| Crystal | Symmetry | System | Theory | Result | observed |
|---|---|---|---|---|---|
| Cd4Sb2Se | P-6m2 | - | r2SCAN meta-GGA | density 5.387 g/cm³; mean distance to the nearest neighbour 2.735 Å; lattice constant a 4.769 Å; lattice constant c 12.09 Å; mean distance from the Sb site to its 4 nearest neighbours 2.759 Å | - |
| Y2WO6 | Ccce | - | GGA-PBEsol | density 6.683 g/cm³; mean distance to the nearest neighbour 1.987 Å; lattice constant a 5.412 Å; lattice constant b 15.50 Å; lattice constant c 5.424 Å; mean distance from the Y site to its 6 nearest neighbours 2.327 Å | Y2WO6 (P21/m): density = 6.63 g/cm³ |
| BiSbO4 | P-4m2 | - | GGA-PBE | density 8.215 g/cm³; lattice constant a 3.690 Å | - |
| KCaCO3F | P-6m2 | - | GGA-PBE | density 2.522 g/cm³; mean distance to the nearest neighbour 1.788 Å; lattice constant a 5.165 Å; lattice constant c 4.509 Å; mean distance from the Ca site to its 8 nearest neighbours 2.506 Å | a = 5.097, c = 4.455 Å (293 K, diffraction) |
| ReTe2 | P-3m1 | - | rev-vdW-DF2 | density 9.655 g/cm³; mean distance to the nearest neighbour 2.712 Å; lattice constant a 3.770 Å; lattice constant c 6.167 Å; shortest distance from Re to another atom 2.712 Å | ReTe2 (orthorhombic, Pbca): density = 9.712 g/cm³ (X-ray density) |
| hcp Al | - | started as hcp | GGA-PBE | density 2.689 g/cm³; mean distance to the nearest neighbour 2.859 Å; lattice constant a 2.859 Å; lattice constant c 4.707 Å; shortest distance from Al to another atom 2.859 Å | Al (phase not stated): density = 2.7 g/cm³ (4.2 K, 99.7% purity) |
| HfTa2N3 | P-3m1 | - | GGA-PBE | density 14.59 g/cm³; mean distance to the nearest neighbour 2.223 Å; lattice constant a 3.151 Å; lattice constant c 7.709 Å; mean distance from the Ta site to its 6 nearest neighbours 2.219 Å | - |
| YNiC2 | Amm2 | - | GGA-PBE | density 5.819 g/cm³; mean distance to the nearest neighbour 1.830 Å; lattice constant a 3.607 Å; lattice constant b 4.520 Å; lattice constant c 6.009 Å; mean distance from the Ni site to its 4 nearest neighbours 1.967 Å | a = 3.572, b = 4.507, c = 6.032 Å (single crystal, 320 K, single-crystal X-ray diffraction, on the paper's own axes) |
| Hf4N3 | I4/mmm | - | GGA-PBEsol | density 13.80 g/cm³; mean distance to the nearest neighbour 2.209 Å; lattice constant a 4.488 Å; lattice constant c 9.034 Å; mean distance from the Hf site to its first shell of neighbours 2.239 Å | - |
| Ti3Se4Te2 | P-3m1 | - | rev-vdW-DF2 | density 5.709 g/cm³; mean distance to the nearest neighbour 2.622 Å; lattice constant a 3.591 Å; lattice constant c 18.62 Å; mean distance from the Ti site to its 6 nearest neighbours 2.623 Å | - |
| MoVTe4 | P-6m2 | - | rev-vdW-DF2 | density 7.223 g/cm³; mean distance to the nearest neighbour 2.716 Å; lattice constant a 3.559 Å; lattice constant c 13.78 Å; mean distance from the Te site to its 3 nearest neighbours 2.716 Å | - |
| AuGaSTe | Fmmm | - | r2SCAN meta-GGA | density 7.839 g/cm³; mean distance to the nearest neighbour 2.738 Å; lattice constant a 7.002 Å; lattice constant b 8.761 Å; lattice constant c 11.78 Å; mean distance from the Au site to its 4 nearest neighbours 2.693 Å | - |
| ordered Al0.5Ga0.5Sb0.25As0.75 | Pm | - | GGA-PBEsol | density 4.625 g/cm³; mean distance to the nearest neighbour 2.480 Å; lattice constant a 5.784 Å; lattice constant b 4.093 Å; lattice constant c 8.188 Å; β of the conventional cell 90.08 ° | - |
| InAlAsSb | P3m1 | - | GGA-PBEsol | density 4.899 g/cm³; mean distance to the nearest neighbour 2.561 Å; lattice constant a 4.322 Å; lattice constant c 7.091 Å; mean distance from the As site to its 4 nearest neighbours 2.604 Å | - |
| MgF2 | Imma | started as Imma | GGA-PBE | density 1.852 g/cm³; mean distance to the nearest neighbour 1.923 Å; lattice constant a 3.905 Å; lattice constant b 6.386 Å; lattice constant c 8.961 Å; shortest distance from Mg to another atom 1.882 Å | MgF2 (tetragonal, P42/mnm): density = 3.177 g/cm³ (single crystal, 298 K) |
| TiSn3O8 | Immm | - | GGA-PBE | density 6.076 g/cm³; mean distance to the nearest neighbour 2.023 Å; lattice constant a 6.356 Å; lattice constant b 6.758 Å; lattice constant c 6.769 Å; mean distance from the Sn site to its 6 nearest neighbours 2.087 Å | - |
| La5Pb3 | P63/mcm | - | GGA-PBE | density 7.683 g/cm³; mean distance to the nearest neighbour 3.341 Å; lattice constant a 9.627 Å; lattice constant c 7.089 Å; mean distance from the Pb site to its 11 nearest neighbours 3.618 Å | - |
| SnZrGe2 | P-4m2 | - | GGA-PBE | density 4.909 g/cm³; mean distance to the nearest neighbour 2.686 Å; lattice constant a 4.369 Å; lattice constant c 6.294 Å; mean distance from the Zr site to its 4 nearest neighbours 2.679 Å | - |
| TaWSi4 | Cmmm | - | r2SCAN meta-GGA | density 9.467 g/cm³; mean distance to the nearest neighbour 2.648 Å; lattice constant a 4.587 Å; lattice constant b 7.958 Å; lattice constant c 4.585 Å; mean distance from the Ta site to its 10 nearest neighbours 2.649 Å | - |
| Si2Bi2O | I4/mmm | - | GGA-PBE | density 5.310 g/cm³; mean distance to the nearest neighbour 2.136 Å; lattice constant a 5.359 Å; lattice constant c 10.67 Å; mean distance from the Bi site to its 4 nearest neighbours 2.867 Å | - |
| rutile-type IrO2 | - | - | GGA-PBEsol | density 11.84 g/cm³; mean distance to the nearest neighbour 1.950 Å; lattice constant a 4.467 Å; lattice constant c 3.151 Å; mean distance from the Ir site to its 6 nearest neighbours 1.974 Å | density = 11.66 g/cm³ (tetragonal), a = 4.49, c = 3.14 Å (rutile) |
| zinc-blende HgSe | - | -0.75% biaxial strain in the (001) plane | r2SCAN meta-GGA | density 7.882 g/cm³; mean distance to the nearest neighbour 2.675 Å; shortest distance from Hg to its first shell of neighbours 2.675 Å; longest distance from Hg to its first shell of neighbours 2.675 Å; strain normal to the (001) plane 1.153 % | unstrained HgSe (zincblende, F-43m): density = 8.2 g/cm³ (300 K) |
| PbSnO3 | Amm2 | - | GGA-PBE | density 8.688 g/cm³; mean distance to the nearest neighbour 2.124 Å; lattice constant a 4.123 Å; lattice constant b 5.857 Å; lattice constant c 5.919 Å; mean distance from the Sn site to its 6 nearest neighbours 2.086 Å | PbSnO3 (phase not stated): density = 8.1 g/cm³ |
| SiWO5 | I4mm | - | GGA-PBEsol | density 4.673 g/cm³; mean distance to the nearest neighbour 1.718 Å; lattice constant a 4.923 Å; lattice constant c 8.560 Å; mean distance from the Si site to its 5 nearest neighbours 1.707 Å | - |
| Ni5In4Sn | Cm | - | r2SCAN meta-GGA | density 8.742 g/cm³; mean distance to the nearest neighbour 2.556 Å; lattice constant a 17.57 Å; lattice constant b 3.025 Å; lattice constant c 6.229 Å; β of the conventional cell 90.14 ° | - |
| CrCoB8 | C2/m | - | GGA-PBE | density 4.408 g/cm³; mean distance to the nearest neighbour 1.787 Å; lattice constant a 7.113 Å; lattice constant b 2.971 Å; lattice constant c 7.106 Å; β of the conventional cell 98.03 ° | - |
| MgGaCH | P4/mmm | - | GGA-PBEsol | density 4.225 g/cm³; mean distance to the nearest neighbour 2.188 Å; lattice constant a 3.095 Å; lattice constant c 4.393 Å; mean distance from the Ga site to its 6 nearest neighbours 2.191 Å | - |
| K3VBi2O9 | P4/mmm | - | GGA-PBEsol | density 5.917 g/cm³; mean distance to the nearest neighbour 2.153 Å; lattice constant a 4.097 Å; lattice constant c 12.21 Å; mean distance from the V site to its 6 nearest neighbours 1.960 Å | - |
| TiCr3Se6 | R3 | - | GGA-PBEsol | density 6.042 g/cm³; mean distance to the nearest neighbour 2.468 Å; lattice constant a 6.167 Å; lattice constant c 16.97 Å; mean distance from the Se site to its 4 nearest neighbours 2.492 Å | - |
| NiRu | P4/mmm | - | GGA-PBEsol | density 11.13 g/cm³; mean distance to the nearest neighbour 2.564 Å; lattice constant a 2.564 Å; lattice constant c 3.626 Å; mean distance from the Ni site to its 12 nearest neighbours 2.564 Å | - |
| NbO2Br | P4/mmm | - | GGA-PBE | density 4.262 g/cm³; mean distance to the nearest neighbour 2.117 Å; lattice constant a 3.868 Å; lattice constant c 5.333 Å; mean distance from the Nb site to its 4 nearest neighbours 1.934 Å | - |
| Ta3VC4 | C2/m | - | GGA-PBE | density 12.38 g/cm³; mean distance to the nearest neighbour 2.182 Å; lattice constant a 10.32 Å; lattice constant b 3.126 Å; lattice constant c 5.418 Å; β of the conventional cell 99.99 ° | - |